Simulation summary

## β-MgAgSb
HSE06 results
calculated Eg: 0.0 eV
measured: MgAgSb (I-4c2): band gap 0.16 eV (estimate from experiment)

## Nb4Rh5Bi5 [I-4, no. 82]
r2SCAN results
bandgap (r2SCAN, SOC not included): 0.84 eV